{"compound": "Cu2C5NH12Br3", "space_group": "P-1", "method": "hybrid DFT (HSE06)", "computed E_g [eV]": 3.73}
{"compound": "Ba24Ge7WO40", "space_group": "I-4m2", "method": "r²SCANh", "atomic volume [Å³/atom]": 17.4}
{"compound": "MgTa2N3 (11-20)", "space_group": "P6_3/mcm", "method": "DFT (r2SCAN)", "r²SCAN adsorption energy of H [eV]": -1.17}
{"compound": "LaAuBi2", "space_group": "P4/nmm", "method": "r²SCAN+rVV10", "atomic volume [Å³/atom]": 27.6}
{"compound": "BeGa2SiN4", "space_group": "I-4", "method": "DFT (r2SCAN)", "computed E_g [eV]": 4.01}
{"compound": "Hf3SiO8", "space_group": "I-42m", "method": "r²SCAN (on a learned potential's structures, which DFT didn't relax again where its forces were small, with any size correction from that potential's own relaxations)", "3D migration barrier of interstitial H [eV]": 1.117}
{"compound": "Sc2Mo", "space_group": "Cmme", "method": "DFT (r2SCAN)", "magnetic moment [Bohr magnetons per atom]": 0.00}
{"compound": "InI", "space_group": "Cmcm", "method": "r²SCAN+rVV10", "computed E_g [eV]": 1.23}
{"compound": "Zn2BeTe3", "space_group": "Cc", "method": "r²SCAN+rVV10", "mass density [g/cm3]": 5.55, "energy relative to the most stable decomposition products [meV per atom]": 7, "energy of cohesion [eV per atom]": 2.96}
{"compound": "AgGa5Te8", "space_group": "P-42m", "method": "r²SCAN+rVV10", "mass density [g/cm3]": 5.69, "energy relative to the most stable decomposition products [meV per atom]": 6, "energy of cohesion [eV per atom]": 3.07}
{"compound": "Heusler Co2TaGa", "system": "double counting: fixed, kelvin: 600", "method": "r²SCAN+DMFT at 600 K with a fixed double counting, paramagnetic", "PM-state E_gap (DMFT) [eV]": 0.0}
{"compound": "In3AlO6", "space_group": "R-3", "system": "interstitial H", "method": "derived from HSE06, and from a hydrogen-like model (on r²SCAN's band mass), and from the study of a defect (r²SCAN, against HSE06's band edges)", "E_form(H⁺) at the H donor level [eV]": 1.73}
{"compound": "Gd3YO6", "space_group": "R-3", "method": "PBEsol ΔSCF, scaled to measurement", "estimated position of the lowest-energy 4f–5d absorption of trivalent cerium [eV]": 3.26}
{"compound": "ScNi4Zn", "space_group": "F-43m", "system": "(210) surface, no spin", "method": "RPBE", "E_surf [J/m^2]": 1.75}
{"compound": "Hf3Nb2B6", "space_group": "Cmmm", "method": "DFT (r2SCAN)", "modulus of rigidity (G) [GPa]": 202, "Young's modulus E [GPa]": 472}
{"compound": "CoNi3Si8", "space_group": "Pm-3m", "method": "DFT (r2SCAN)", "formation enthalpy [eV per atom]": -0.40}
{"compound": "In2TeSe4", "space_group": "I4/m", "system": "neutral Te-site vacancy (V(Te)), Te-rich conditions", "method": "r²SCAN+rVV10", "ΔE_f [eV]": 1.80}
{"compound": "TmRuP", "space_group": "P-62m", "method": "DFT (r2SCAN)", "mass density [g/cm3]": 10.22, "energy relative to the most stable decomposition products [meV per atom]": -13, "density of states at the Fermi energy [per eV per atom]": 0.26}
{"compound": "pyrochlore Gd2Hf2O7", "method": "DFT (r2SCAN)", "formation enthalpy [eV per atom]": -3.80}
{"compound": "AcTe (110)", "space_group": "Fm-3m", "method": "DFT (LDA)", "E_surf [J/m^2]": 0.77}
{"compound": "Y3Cu4ScW8O32", "space_group": "C2", "method": "hybrid DFT (HSE06)", "atomic volume [Å³/atom]": 12.2}
{"compound": "Ba24Si7O36(PO4)", "space_group": "I-4m2", "method": "r²SCAN0", "formation enthalpy [eV per atom]": -3.14}
{"compound": "FeSi26C27", "space_group": "F-43m", "method": "DFT (r2SCAN)", "mass density [g/cm3]": 3.29, "energy relative to the most stable decomposition products [meV per atom]": 60, "energy of cohesion [eV per atom]": 6.37, "density of states at the Fermi energy [per eV per atom]": 0.11}
{"compound": "YMgCu10", "space_group": "R3m", "method": "DFT (r2SCAN)", "mass density [g/cm3]": 7.61, "energy relative to the most stable decomposition products [meV per atom]": 55, "energy of cohesion [eV per atom]": 3.81, "density of states at the Fermi energy [per eV per atom]": 0.37}
{"compound": "Li2In2SiSe6 (201)", "space_group": "Cc", "method": "DFT (r2SCAN)", "E_surf [J/m^2]": 0.37}
{"compound": "wurtzite ZnS", "space_group": "P63mc", "system": "interstitial Na", "method": "the study of a defect (r²SCAN, against HSE06's band edges)", "E_f(defect) at E_F = (E_V + E_C)/2 for the most favorable chemical potentials [eV]": 0.92, "formation energy of the interstitial with the Fermi level at midgap, referenced to the pure element [eV]": -0.10}
{"compound": "6-MnP4", "expt.": "density 4.07 g/cm³ (triclinic 6-layer (6L), 298 K, X-ray density)", "method": "DFT (r2SCAN)", "mass density [g/cm3]": 4.10, "energy relative to the most stable decomposition products [meV per atom]": -70, "energy of cohesion [eV per atom]": 3.70}
{"compound": "CaHgPb", "space_group": "P6_3mc", "expt.": "CaHgPb (P63/mmc): volume 25.62 Å³/atom (diffraction)", "method": "r²SCAN+rVV10", "atomic volume [Å³/atom]": 27.3}
{"compound": "Th2CN (10-17)", "space_group": "R-3m", "method": "DFT (r2SCAN)", "work function φ [eV]": 2.23}
{"compound": "Ba2ZnV2O8", "space_group": "P2_1/c", "method": "DFT (r2SCAN)", "formation enthalpy [eV per atom]": -2.84}
{"compound": "ordered Sc0.5Ga0.5N", "space_group": "Pna2_1", "method": "the study of doping limits (r²SCAN, against HSE06's band edges)", "E_C − E_F at the n-type doping limit [eV]": 0.45, "E_F − E_V at the p-type doping limit [eV]": 0.97}
{"compound": "LiSb2Te4", "space_group": "R-3m", "method": "r²SCAN+D4", "magnetic moment [Bohr magnetons per atom]": 0.00}